Computed values

Q: What does GW (G0W0@PBE) give for cubic HfO2 in Fm-3m?
A: The theoretical bandgap is 5.21 eV.
As measured, HfO2 (monoclinic, P21/c) has a band gap of 5.7 eV.

Task: estimate the PBE0@PBE result for ordered ZnSn0.5Si0.5O3 in R3, #146.
Answer: theoretical bandgap 4.96 eV

Task: estimate the HSE06 result for ZrSSe in C2/m, #12.
Answer: theoretical bandgap 0.84 eV
As measured, ZrSSe (alloy, P-3m1) has a band gap of 1.32 eV (optical absorption).

Task: estimate the r2SCAN result for Ti3WO8 in Cm, #8 ((001) biaxial strain, ε = -2.4%).
Answer: theoretical bandgap 0.00 eV

Task: estimate the GW (G0W0@PBE) result for AlBN2 in P3m1 (+2% biaxial strain in the (0001) plane, other dimensions held).
Answer: theoretical bandgap 5.75 eV

Task: estimate the PBE0 result for rubidium iodide (RbI) in P63/mmc, #194 (1 GPa).
Answer: theoretical bandgap 5.49 eV
Experiment gives RbI (rocksalt, Fm-3m) at ambient pressure a band gap of 6.1 eV.

Task: estimate the PBEsol result for Ga2AlAs3 in P3m1 (-1.2% biaxial strain in the (0001) plane).
Answer: theoretical bandgap 0.72 eV

Task: estimate the GW (G0W0@PBE) result for Ta2LiAgO6 in Cmmm, #65 (6 GPa).
Answer: theoretical bandgap 2.80 eV

Task: estimate the r2SCAN result for SnSi3Ge4 in Amm2 (-1.2% biaxial strain in the (001) plane).
Answer: theoretical bandgap 0.15 eV

Q: What does HSE06@PBE give for IrTaS4 in Pmn21, #31 (remark: doubtful: the step to a band edge, which was taken from another method's bands, may not hold here)?
A: The theoretical bandgap is 1.04 eV.

Task: estimate the r2SCAN result for ordered Si0.5Ge0.5 in P21/m, #11 ((001) biaxial strain, ε = -1%).
Answer: theoretical bandgap 0.57 eV
Experiment gives Si0.5Ge0.5 (alloy, amorphous) an optical gap of 1.45 eV (film, hydrogenated a-Si,Ge:H, about 50 at.% Ge, glow discharge, Tauc plot).

Q: What does HSE06@PBE give for gallium(III) sulfide (Ga2S3) in Imm2, #44 (2 GPa)?
A: The theoretical bandgap is 2.80 eV.
In experiments on Ga2S3 (α) at ambient pressure, the optical gap is 3.42 eV (77 K).

Q: What does HSE06 give for titanium dioxide (TiO2) in P21/c, #14 (lattice parameters set to HfO2 values) (remark: doubtful: a control may not isolate what it is meant to, or may not be quite as described)?
A: The theoretical bandgap is 4.15 eV.
As measured, unstrained TiO2 (phase not stated) has a band gap of 3.15 eV (approximate).

Q: What does PBE give for W2Si3C5 in R3m (+2% uniaxial strain along [0001])?
A: The theoretical bandgap is 0.00 eV.

Q: What does r2SCAN give for Al4Mg in I4/mmm, #139?
A: The theoretical bandgap is 0.00 eV.

Q: What does PBEsol give for hexagonal dicobalt germanide (8 GPa)?
A: The theoretical bandgap is 0.00 eV.
In the lab, Co2Ge (hexagonal, P63/mmc) at ambient pressure shows a band gap of 0 eV (metallic, no gap).